Nb4C2PS (P-6m2); DFT (r2SCAN); crystallographic density D_x: 6.931 g/cc; average distance from each atom to its closest neighbor: 2.309 Å; lattice constant a: 3.317 Å; length of lattice vector c: 11.53 Å; mean Nb-site bond distance (CN = 3): 2.218 Å
baddeleyite-type TiO2 (P21/c); LDA+U; computed minimum direct energy gap: 2.437 eV [experimental value: TiO2 (anatase, I41/amd): smallest direct gap = 3.98 eV (experiment quoted from earlier work)]
cubic mercury(II) telluride (F4̄3m), uniaxially strained by +1% along [111]; DFT (r2SCAN); lattice constant a: 6.583 Å; crystallographic density D_x: 7.642 g/cc; average distance from each atom to its closest neighbor: 2.850 Å; smallest first-neighbour distance of mercury: 2.850 Å; d_max from Hg to its first coordination shell: 2.854 Å; mean transverse normal strain: -0.287 % [experimental value: unstrained HgTe (F-43m): density = 8.08 g/cm³ (single crystal, 298 K); unstrained HgTe (zinc-blende, F-43m): a = 6.461 Å]
rhombohedral Nb₄V (R3̄m); HSEsol+SOC; DOS within ~0.2 eV of E_F: 1.265 states/eV per atom